{"compound": "BaAl2HfO6", "space_group": "P4/mmm, #123", "method": "LDA", "formation energy per atom [eV/atom]": -3.42}
{"compound": "Ca3SnSe4", "space_group": "Pmmm, #47", "method": "MACE-MPA-0 (machine-learned potential)", "formation energy per atom [eV/atom]": -1.62}
{"compound": "ZrTiO4 (zirconium titanate)", "space_group": "P-4m2, #115", "method": "PBEsol", "formation energy per atom [eV/atom]": -3.24, "experimental value": "ZrTiO4 (orthorhombic alpha-PbO2 type, disordered, Pbcn): formation enthalpy -2015 kJ/mol (powder, 298 K, oxide-melt solution calorimetry with tabulated oxide enthalpies)"}
{"compound": "GeSb2S4", "space_group": "I-4m2, #119", "method": "PBE", "remark": "doubtful: it includes the strain energy of another functional's geometry", "formation energy per atom [eV/atom]": -0.09}
{"compound": "ReMoO6", "space_group": "P4212, #90", "method": "WC", "remark": "doubtful: it includes the strain energy of another functional's geometry", "formation energy per atom [eV/atom]": -1.83}
{"compound": "CoV2O6 (cobalt metavanadate)", "space_group": "C2/m, #12", "method": "PBEsol", "formation energy per atom [eV/atom]": -2.01}
{"compound": "monoclinic barium bismuthate", "space_group": "C2/m, #12", "method": "MACE-MPA-0 (machine-learned potential)", "formation energy per atom [eV/atom]": -1.98}
{"compound": "CaCuP", "space_group": "P63/mmc, #194", "method": "PET-OMat-S (machine-learned potential)", "formation energy per atom [eV/atom]": -0.88}
{"compound": "In2Ga2P3Sb", "space_group": "Pm, #6", "method": "SevenNet-0 (machine-learned potential)", "formation energy per atom [eV/atom]": -0.22}
{"compound": "NbVC2", "space_group": "R-3m", "method": "PBEsol", "remark": "doubtful: it includes the strain energy of another functional's geometry", "formation energy per atom [eV/atom]": -0.54}
{"compound": "CaOsS3", "space_group": "Pnma, #62", "method": "PBE", "formation energy per atom [eV/atom]": -0.75}
{"compound": "Al4TeSeP2", "space_group": "Fmm2", "method": "PBEsol", "formation energy per atom [eV/atom]": -0.14}
{"compound": "GaAlSb2", "space_group": "P3m1, #156", "method": "PET-OMAD-S (machine-learned potential)", "formation energy per atom [eV/atom]": -0.12}
{"compound": "Pd2RuCoGe2", "space_group": "P-6m2", "method": "PBEsol", "formation energy per atom [eV/atom]": -0.20}
{"compound": "LaLuO3", "space_group": "P3m1", "method": "r2SCAN", "formation energy per atom [eV/atom]": -3.74}
{"compound": "NbTa2", "space_group": "P-3m1", "method": "PBEsol", "formation energy per atom [eV/atom]": 0.29}